We ran r²SCAN on UPS in P4/nmm and found that its average volume per atom is 20 Å^3/atom. In experiments on it, the volume is 19.34 Å³/atom (diffraction).

We ran GGA-PBE on Zr2Ag in I4/mmm and found that its average volume per atom is 21 Å^3/atom. Experimentally, Zr2Ag (I4/mmm) has a volume of 21.08 Å³/atom (diffraction).

When P2Se3 in Cm is calculated with vdW-DF3-opt2, the average volume per atom is 25 Å^3/atom.

When FeS in P42/mnm is calculated with r²SCAN, the average volume per atom is 19 Å^3/atom. Measurements on FeS (P-62c) find a volume of 15.08 Å³/atom (294 K, diffraction).